tetragonal P4H16N4 (I-4) by r²SCAN+D4 -> E_f -0.20 eV per atom
tetragonal Th2SbP2 (P4/nmm) by rev-vdW-DF2 -> E_f -1.25 eV per atom
orthorhombic PbBa3S (Pnma) by DFT (PBE) -> E_f -1.17 eV per atom
tetragonal spinel copper manganite by r²SCAN+U -> E_f -1.65 eV per atom
hexagonal PtCaSi (P6_3/mmc) by DFT (PBE) -> E_f -0.93 eV per atom
NbSe2I2 (C2/m) by r²SCAN+rVV10 -> E_f -0.68 eV per atom
tetragonal CoLaBaO4 (I4mm) by r²SCAN+U -> E_f -2.64 eV per atom
NbNiP2 (Pnma) by DFT (r2SCAN) -> E_f -0.80 eV per atom
hexagonal magnesium hydroxide chloride (Mg(OH)Cl) (P6_3mc) by r²SCAN+D3 -> E_f -2.05 eV per atom; vs experiment: Mg(OH)Cl (phase not stated): formation enthalpy -191.3 kcal/mol (298 K)
cubic lithium tetrafluoroberyllate (Li2BeF4) (Fd-3m) by r²SCAN0 -> E_f -3.41 eV per atom; vs experiment: Li2BeF4 (R-3): formation enthalpy -3.3391 eV/atom
orthorhombic YbLiAs (Pnma) by DFT (r2SCAN) -> E_f -1.20 eV per atom
W2Re4C3 (Pbcn) by DFT (r2SCAN) -> E_f 0.22 eV per atom
RuCdSn4 (I4/mcm) by DFT (r2SCAN) -> E_f -0.04 eV per atom
orthorhombic calcium metatantalate (CaTa2O6) (Pmmn) by DFT (r2SCAN) -> E_f -3.18 eV per atom
tetragonal SnBaLi2Se4 (I-42m) by r²SCAN+rVV10 -> E_f -1.36 eV per atom
tetragonal MnLi3Sb2 (I-42d) by DFT (r2SCAN) -> E_f -0.52 eV per atom
post-perovskite sodium magnesium trifluoride by r²SCAN+rVV10 -> E_f -3.52 eV per atom; vs experiment: NaMgF3 (Pnma): formation enthalpy -1716 kJ/mol (298 K)
cubic CrBaCsF6 (F-43m) by r²SCAN+U -> E_f -3.46 eV per atom
tetragonal Ga9Hf3Ge2 (P4/mmm) by DFT (PBE) -> E_f -0.26 eV per atom
RbMgPO4·6H2O (Pmn21) by r²SCAN+rVV10 -> E_f -1.56 eV per atom
TlCuS (Pnma) by DFT (r2SCAN) -> E_f -0.33 eV per atom; vs experiment: TlCuS (P4/nmm): formation enthalpy -88.31 kJ/mol (298 K, EMF of cells with a Cu+ solid electrolyte)
CsCl-type AgSc by DFT (PBE) -> E_f -0.29 eV per atom; vs experiment: formation enthalpy -52.5 kJ/mol
fcc praseodymium (Fm-3m) by DFT (r2SCAN) -> E_f 0.01 eV per atom
orthorhombic iron sesquisulfide (Fe2S3) (Imm2) by DFT (r2SCAN) -> E_f -0.47 eV per atom
orthorhombic Re3KO2N4 (Amm2) by r²SCAN+rVV10 -> E_f -0.76 eV per atom
orthorhombic Co4Ba2Ge3As (Amm2) by DFT (r2SCAN) -> E_f -0.41 eV per atom
orthorhombic Zn3Pt4K2 (Ibam) by DFT (r2SCAN) -> E_f -0.18 eV per atom
SrWO4 (I-42m) by hybrid DFT (HSE06) -> E_f -2.59 eV per atom; vs experiment: SrWO4 (I41/a): formation enthalpy -1635 kJ/mol (298 K)
SrLu2O(BO3)2 (Amm2) by DFT (r2SCAN) -> E_f -3.13 eV per atom
MgBeF4 (P6222) by DFT (r2SCAN) -> E_f -3.56 eV per atom
tetragonal Na3LiS2O8 (P-4) by hybrid DFT (HSE06) -> E_f -1.88 eV per atom
hexagonal SnCoHf (P-62m) by DFT (r2SCAN) -> E_f -0.38 eV per atom